r2SCAN+rVV10 run on CuInSnS4 [Imma] finished: total magnetic moment per atom = 0.00 μB per atom
r2SCAN+rVV10 run on CsGaSn2S6 [P1] finished: V/N = 27.1 Å3/atom
HSE06 run on Ca2PbO4 [Pbam] finished: theoretical electronic band gap = 2.77 eV; vs lab value: band gap = 2.94 eV (orthorhombic, powder)
HSE06 run on RbLaS2 [R-3m] finished: theoretical smallest direct band-gap energy E_g,dir = 3.78 eV, density = 3.89 g/cm³, decomposition energy ΔE_d (compound minus competing phases) = -154 meV atom⁻¹
PBE run on Sc3BSb [Pm-3m] finished: V/N = 19.9 Å3/atom
HSE06 run on LiBe(CO3)F [P63] finished: theoretical smallest direct band-gap energy E_g,dir = 8.52 eV, density = 1.89 g/cm³, decomposition energy ΔE_d (compound minus competing phases) = -4 meV atom⁻¹
HSE06 run on Se2S [C2] finished: theoretical smallest direct band-gap energy E_g,dir = 2.25 eV
r2SCAN run on EuSi2 [I41/amd] finished: bulk modulus = 65 GPa